DFT results

We ran DFT (PBEsol) on W2VS4 [C2/m, No. 12] and found that its mean density of states in a window of roughly ±0.4 eV centred on E_F is 0.629 states/eV per atom, its spin polarization around the Fermi energy is 0.79 %, its Voigt–Reuss–Hill shear modulus is 86.04 GPa, its Young's modulus (Voigt–Reuss–Hill average) is 209.3 GPa, its frequency of the highest optical mode at Γ in the computed cell is 401.4 1/cm and its largest atomic spin magnetic moment is 0.212 μB.
We ran DFT (r2SCAN) on ordered Hg0.5Cd0.5C2N2S2 [I-4, No. 82] (constrained to the HgZnC4N4S4 lattice) and found that its static relative permittivity is 6.3.
We ran WC on Ga2YSr [Amm2, No. 38] (constrained to the SrCaGa2 lattice) and found that its mean density of states in a window of roughly ±0.2 eV centred on E_F is 0.780 states/eV per atom and its mean Fermi velocity ⟨v_F⟩ is 3.138 10⁵ m/s.
We ran DFT (PBEsol) on InAuO2 [R-3m, No. 166] and found that its incompressibility is 135 GPa.
We ran DFT (PBEsol) on PbSn3Hg4S4 [P3m1, No. 156] and found that its ΔE_f is -0.24 eV/atom.
We ran DFT (r2SCAN) on AgCoSc2 [P4/mmm, No. 123] and found that its unit-cell edge length a is 3.221 Å, its lattice parameter c is 6.855 Å, its mass per unit volume is 5.992 g/cm^3, its mean distance to the closest neighbouring atom is 2.795 Å, its d_min(Co–first shell) is 2.735 Å and its longest Co bond length in the first coordination shell is 2.735 Å.
We ran MS0 on TiZn6O8 [Fm-3m, No. 225] and found that its electron effective mass is 0.24 mₑ.
We ran r2SCAN+D3(BJ) on Cd2HgSeTe2 [Imm2] and found that its cell volume per atom is 32.6 Å³/atom.
We ran DFT (PBEsol) on CrTiC2 [R3m, No. 160] (remark: without LO-TO splitting) and found that its maximum zone-center phonon frequency (no LO-TO splitting) is 735 1/cm.
When Pt2CoSi6 [P-3m1, No. 164] is calculated with PET-OMat-S (machine-learned potential), the elastic stiffness constant C44 is 22.17 GPa, the VRH Poisson's ratio is 0.399, the polycrystalline longitudinal sound velocity is 5.066 km/s, the polycrystalline shear wave velocity is 2.079 km/s and the Debye temperature from elastic constants is 283.5 K.
When scheelite-type VLuO4 ((110) plane strained biaxially by +0.5%) is calculated with DFT (PBEsol), the minimum optical phonon frequency ω_min at the Γ point (imaginary modes negative) is 109.2 1/cm, the mean electronic dielectric constant ε_∞ is 5.316 and the directionally averaged long-wavelength refractive index is 2.306.
When AlCu2Nb [P63/mmc, No. 194] is calculated with DFT (PBEsol) (remark: without LO-TO splitting), the maximum zone-center phonon frequency (no LO-TO splitting) is 353 1/cm.
When cubic CeO2 ((110) biaxial strain, ε_∥ = -4.5%, ε_⊥ = 0) is calculated with mTASK, the computed smallest direct gap is 2.946 eV. As measured, unstrained CeO2 (fluorite, Fm-3m) has a smallest direct gap of 3.37 eV (powder, diffuse reflectance).
We ran DFT (PBEsol) on BaMg2Cu [R3m] and found that its incompressibility is 27 GPa.
We ran r2SCAN+D3(BJ)+SOC on K5CuSbAs [R3m] and found that its hole eff. mass (directional harmonic avg.) is 1.179 mₑ.
When GaRuSr2O6 [Fm-3m, No. 225] is calculated with HSE12s (remark: not the ground state), the electron effective mass is 1.19 mₑ.
When RuAsSe [P21/c] is calculated with DFT (r2SCAN), the minimum optical phonon frequency ω_min at the Γ point (imaginary modes negative) is 120.4 1/cm, the directionally averaged lattice thermal conductivity κ_L at room temperature is 27.31 W m-1 K-1 and the lattice thermal conductivity (κ_xx + κ_yy + κ_zz)/3 at room temperature with one isotope per element is 30.26 W m-1 K-1.
We ran rVV10 on Sn2PtPdS8 [P-1, No. 2] ((100) plane strained biaxially by +1.2%) and found that its strain energy is 2.998 meV per atom and its average in-plane normal stress (+ tensile, − compressive) is 1.841 GPa.
When SrMgAsBr [P4/nmm] is calculated with DFT (LDA), the computed smallest direct gap is 1.500 eV.
When Li2AgBiBr6 [R3] (+1% biaxial strain in the (0001) plane) is calculated with DFT (PBEsol), the minimum optical phonon frequency ω_min at the Γ point (imaginary modes negative) is 39.17 1/cm, the mean electronic dielectric constant ε_∞ is 5.072, the directionally averaged long-wavelength refractive index is 2.252 and the linear birefringence (e-ray index minus o-ray index) is 0.001.
When HfTi3Zn4 [I4/mmm] is calculated with hybrid DFT (HSE06), the minimum optical phonon frequency ω_min at the Γ point (imaginary modes negative) is 41.32 1/cm.
When Cs2K2Mg4SbAs3 [I4mm] (-0.75% biaxial strain in the (001) plane) is calculated with DD-r2SCANH, the computed smallest direct gap is 2.156 eV.
We ran r2SCAN+SOC on W3S8O [Cmmm, No. 65] and found that its mean density of states in a window of roughly ±0.4 eV centred on E_F is 0.474 states/eV per atom.
When YAuTe2 [R-3m] is calculated with hybrid DFT (HSE06) (remark: doubtful), the electron effective mass is 0.77 mₑ.